Calculated properties

ordered Hf₀.₇₅Zr₀.₂₅N (I4/mmm) by PBE => formation energy per atom -1.74 eV atom⁻¹
aluminium trichloride (C2/m) by revPBE+D3(BJ) => atomic volume 21.5 Å³ per atom [measured: volume 22.09 Å³/atom (diffraction)]
ordered AlP₀.₂₅Sb₀.₇₅ (P4̄m2), sheared by +1.5% between the [001] and [110] axes by HSE06@PBE => theoretical smallest direct gap 1.382 eV
MgZn3Te4 (Cm) by SevenNet-l3i5+D3(BJ) (machine-learned potential) => formation energy per atom -0.49 eV atom⁻¹
intermetallic ThCoGa₄ (Cmcm), -4.5% axial strain in the [001] direction by PBEsol => theoretical band gap 0.00 eV [measured: unstrained ThCoGa4 (Cmcm): band gap 0 eV (metallic, no gap)]
Cu4NH (P-43m), +2.4% biaxial strain in the (001) plane by PBE+D3(BJ) => E(ε) − E(0) 1.728 meV atom⁻¹, mean in-plane stress (negative in compression) 1.131 GPa
copper barium fluoride (CuBaF₃) (Pm3̄m) by rev-vdW-DF2 (remark: doubtful) => density of states N(E) averaged over approximately EF ± 0.2 eV 0.144 states/eV per atom
Ti₃CN₂ (P2₁/m) by GFN1-xTB (tight binding) => atomic volume 9.4 Å³ per atom
intermetallic CoPd₂Au₂Cu (Pm) by PBE => spin polarisation near the Fermi level -58.37 %, largest on-site spin moment 1.967 Bohr magnetons
ordered In₀.₅Ga₀.₅P₀.₅As₀.₅ (Pm) by r²SCAN (remark: doubtful: it includes the strain energy of another functional's geometry) => formation energy per atom -0.40 eV atom⁻¹
GaFeO3 (R3c), on the lattice of InFeO3 by PBEsol => net spin moment 1.00 μ_B/atom [measured: unstrained GaFeO3 (orthorhombic Pc2_1n, Pna21): saturation moment per atom 0.09 μB (ceramic, 5 K, vibrating sample magnetometry)]
titanium molybdenum nitride (Ti₄MoN₅) (R3̄m) by PBE => density of states N(E) averaged over approximately EF ± 0.2 eV 0.422 states/eV per atom
tetragonal perovskite lead(II) titanate, +2.4% biaxial strain in (100), no Poisson relaxation by LAK => theoretical smallest direct gap 3.368 eV
WSeTe (P6̄m2) by rev-vdW-DF2 => density 9.430 g/cm^3, mean nearest-neighbour distance 2.644 Å, a 3.415 Å, mean distance between the tungsten site and the 6 closest atoms 2.644 Å
LiFeBiNbO₆ (Pm) by PBEsol => density 5.592 g/cm^3, mean nearest-neighbour distance 1.917 Å, a 4.775 Å, b-axis lattice constant 3.742 Å, lattice constant c 7.667 Å, cell angle beta (conventional cell) 92.90 deg
RuAl (P213) by PBE => density of states N(E) averaged over approximately EF ± 0.2 eV 0.793 states/eV per atom, modulus of rigidity (Hill average) 77.97 GPa, Young's modulus (Voigt–Reuss–Hill average) 205.6 GPa, elastic stiffness c11 272.5 GPa, elastic stiffness c12 146.8 GPa, elastic stiffness c44 90.06 GPa [measured: RuAl (Pm-3m): shear modulus 106 GPa (polycrystal, experimental column of Table 8); RuAl (B2, Pm-3m): Young's modulus 267 GPa]
Nb2WVO8 (Cmm2) by r²SCAN => atomic volume 11.3 Å³ per atom
ordered PbSe₀.₅Te₀.₅ (C2/m), P2/m ordered phase, 50% dissimilar pairs by LDA (remark: doubtful: it includes the strain energy of another functional's geometry) => configurational energy (R3̄m ordering taken as zero) 0.015 meV atom⁻¹
yttrium gadolinium copper oxide (YGdCuO₄) (Cmcm) by PBEsol => net spin moment 1.00 μ_B/atom
Zr₂InC MAX phase, biaxially strained by -1% in the (0001) plane by LDA => E(ε) − E(0) 4.016 meV atom⁻¹, mean in-plane stress (negative in compression) -3.178 GPa
MnZnS2 (Cm), +2% biaxial strain in the (010) plane, other dimensions held by PET-OMat-S (machine-learned potential) => E(ε) − E(0) 7.494 meV atom⁻¹, mean in-plane stress (negative in compression) 2.719 GPa
ordered Mg₀.₅Zn₀.₅Se (R3m) by MACE-MPA-0+D3(BJ) (machine-learned potential) (remark: without LO-TO splitting) => highest-frequency Γ mode without LO–TO splitting 293 cm-1
tantalum vanadium selenide (TaVSe₅) (C2/m) by PET-MAD-S 1.6 (machine-learned potential) (remark: without LO-TO splitting) => highest-frequency Γ mode without LO–TO splitting 375 cm-1
rock-salt sodium hydride, -2.4% axial strain in the [001] direction by PET-OMat-S (machine-learned potential) => E(ε) − E(0) 1.058 meV atom⁻¹, tension-positive uniaxial stress -1.046 GPa